Calculated properties

The (010) surface of Mg2ZrIr3 (Cmmm) (6.7 Å film) was studied in DFT-r2SCAN, where its surface energy equals 2.28 J m-2. A (112̄0) slab of ordered Cd₀.₄Zn₀.₆Se (R3m) (4.1 Å slab) was studied in DFT-HSE06, where its calculated Eg (direct) equals 3.091 eV. Within DFT-HSE06, neutral V_Sr (site 2 of 2) in Sr₃MnN₃ (Cmcm) (28-atom cell, chemical potentials of the pure elements) (remark: doubtful: it includes the strain energy of another functional's geometry) is found to have a formation energy of 3.13 eV. Br_O in 2H-YCuO₂ (P6₃/mmc) (1 of 16 replaced) was studied in DFT-HSE06 (remark: doubtful: it includes the strain energy of another functional's geometry), where its energy of substitution equals 4.45 eV. Within DFT-PBEsol, neutral V_Si (4-fold site) in Zr₃Ni₂Si₄ (C2/m) (27-atom cell, chemical potentials of the pure elements) is found to have a formation energy of 3.40 eV. ordered Sb₂S₀.₅Te₂.₅ (Pm) was studied in r2SCAN+D3(BJ), where its unit-cell edge length a equals 7.315 Å, its b lattice parameter equals 4.225 Å and its c-axis length equals 10.54 Å. Within DD-r2SCANH, neutral V_O (2-fold site) in K₂WO₃S (C2/m) (cell size N_atoms = 28) is found to have a calculated largest energy gap near the Fermi level of 4.616 eV and a calculated energy gap between occupied and unoccupied states of 4.616 eV. Within DFT-HSE06, Sr2Ca2SbBiO (I4mm) (remark: doubtful: it includes the strain energy of another functional's geometry) is found to have a heat of formation of -1.72 eV per atom. Within DFT-r2SCAN, Ac₄Cd₄AsP₃O₄ (I4mm) is found to have an atomic volume of 21.5 A^3/atom. ordered Mg₀.₂₅Cd₀.₇₅Te (I4̄2m) was studied in MN15, where its calculated largest energy gap near the Fermi level equals 2.655 eV and its calculated energy gap between occupied and unoccupied states equals 2.655 eV. stannite Cu2CdGeSe4 (I-42m) was studied in HSEsol, where its median energy of optical transitions equals 4.361 eV. Within DFT-PBEsol, Ga_Nb in B-Nb₂O₅ (1 of 8 replaced) is found to have an energy of substitution of 7.58 eV. Within vdW-DF3-opt1, the (100) surface of Au3In5Sn (Imm2) (9.2 Å film) (remark: doubtful: it includes the strain energy of another functional's geometry) is found to have a surface energy of 0.73 J m-2. TbNi₂Si₂ (I4/mmm) was studied in DFT-r2SCAN, where its net magnetization equals 1.25 μ_B/atom. Within revTPSS, Mo2O2Br3Cl5 (P1) (remark: doubtful: it includes the strain energy of another functional's geometry) is found to have a heat of formation of -0.96 eV per atom. K₃TiCl₆ (R3̄) was studied in PET-OMat-S (machine-learned potential), where its elastic modulus C44 equals 6.79 GPa, its Poisson's ratio νH in the Hill approximation equals 0.316, its polycrystalline longitudinal elastic wave velocity vl equals 3.454 km/s, its speed of sound (shear waves, polycrystal) equals 1.791 km/s and its θD^el equals 190.6 K. Within DFT-PBEsol, Gd₆AsO₈ (P3) (mid pair) is found to have a calculated largest energy gap near the Fermi level of 0.250 eV and a calculated energy gap between occupied and unoccupied states of 0.000 eV. Within r2SCAN+rVV10, OsClBr₃ (Cc) is found to have a unit-cell edge length a of 7.223 Å, a b lattice parameter of 14.33 Å and a c-axis length of 6.251 Å. Within DFT-HSE06, a (001) slab of anticotunnite Mg₂Si (8.0 Å slab) is found to have a calculated bandgap of 0.00 eV. In experiments on bulk Mg2Si (antifluorite, Fm-3m), the band gap is 0.77 eV (0 K). Within SCAN+rVV10, Au₃Mg₂Cu₂ (I4mm) (remark: doubtful: it includes the strain energy of another functional's geometry) is found to have a mixing enthalpy with respect to I4/mmm Au₃Mg₄ and I4/mmm Au₃Cu₄ of -32.26 meV atom⁻¹. Au substituting for Si in CdI2-type SiS2 (P-3m1) (1 in 9) was studied in r2SCAN+D3(BJ), where its unit-cell edge length a equals 3.302 Å, its c-axis length equals 5.787 Å, its average nearest-neighbor distance at the 6-coordinate dopant site equals 2.434 Å and its volume change per atom equals 1.050 %. Within DFT-HSE06, Sb_S (site 1 of 3) in BaCu₃InS₄ (Ama2) (1 of 16 replaced) is found to have a calculated largest energy gap near the Fermi level of 1.454 eV and a calculated energy gap between occupied and unoccupied states of 0.000 eV. When undoped BaCu3InS4 (Ama2) is measured, the band gap is 2.02 eV (UV-vis diffuse reflectance). A (100) slab of Hf₂Ge (I4/mcm) (9.8 Å slab) was studied in DFT-HSE06, where its calculated bandgap equals 0.00 eV. In experiments on bulk Hf2Ge (I4/mcm), the band gap is 0 eV (metallic, no gap). Neutral Hf_Mn in HfNbMnCo (F4̄3m) (cell size N_atoms = 32) was studied in DFT-PBEsol, where its average outward breathing displacement of the defect's nearest neighbours equals 0.080 Å and its maximum host-atom displacement equals 0.082 Å. Within DFT-r2SCAN, a (100) slab of ordered Mg₀.₆Hg₀.₄Se (I4̄m2) (6.4 Å slab) is found to have a surface energy of 0.41 J m-2. La₂Pt₃NiIn₂ (P3m1) was studied in DFT-r2SCAN, where its unit-cell edge length a equals 4.591 Å and its c-axis length equals 9.541 Å. L12 TaRh₃ was studied in HSE12, where its density of states within about 0.4 eV of the Fermi energy equals 0.335 states/eV per atom. Ag₄TeSeS₆ (P1) was studied in DFT-r2SCAN (remark: doubtful), where its reciprocal of the direction-averaged inverse hole effective mass equals 1.368 m₀. The (110) surface of ZrTiAg (P4/nmm) (9.8 Å film) was studied in DFT (LDA), where its E_vac − EF equals 3.88 eV. A neutral Ru-on-Ge antisite in Ru4Zn2GaGe (P4/mmm) (32-atom cell, from the pure elements) was studied in DFT-HSE06 (remark: doubtful: it includes the strain energy of another functional's geometry), where its formation energy equals 2.06 eV. theta-Al₂Cu was studied in DFT (LDA), where its density of states within about 0.4 eV of the Fermi energy equals 0.336 states/eV per atom. The (001) surface of LaTiO3 (C2/m) (17.5 Å film) was studied in DFT (LDA), where its E_vac − EF equals 2.77 eV.